Simulation summary

We ran DFT-HSE06 on CsZnScS3 [R3m] and found that its calculated band gap is 2.71 eV.
We ran SCAN on Ba2LaGaSe5 [Ima2] and found that its calculated band gap is 1.83 eV.
We ran DFT-r2SCAN on Zr15Mg4O34 [P-1] and found that its calculated band gap is 4.07 eV.
When nitrosonium tetrafluoroborate ((NO)(BF4)) [P212121] is calculated with HSE06+D3, the calculated band gap is 4.92 eV.
When Rb2Ra5Pd2Te2 [P-3m1] is calculated with r²SCAN+rVV10, the calculated band gap is 0.00 eV.
When IrZrSb [F-43m] is calculated with HSEsol, the calculated band gap is 2.10 eV. Measurements on it find an optical gap of 1.9 eV (diffuse reflectance).
When Ta3TiCu3O11 [C2/c] is calculated with r²SCAN+U, the calculated band gap is 1.90 eV.
We ran r²SCAN+rVV10 on PdBa4P2 [I-42d] and found that its calculated band gap is 0.77 eV.
We ran DFT-HSE06 on SnCuY3S7 [P63] and found that its calculated band gap is 2.55 eV.
We ran r²SCAN+D4 on Sb5Te4 [P-3m1] and found that its calculated band gap is 0.00 eV.
When KB18N21 [Pm] is calculated with r²SCAN+rVV10, the calculated band gap is 3.98 eV.
We ran DFT-HSE06 on AlLaSrGeO6 [F-43m] and found that its calculated band gap is 5.22 eV.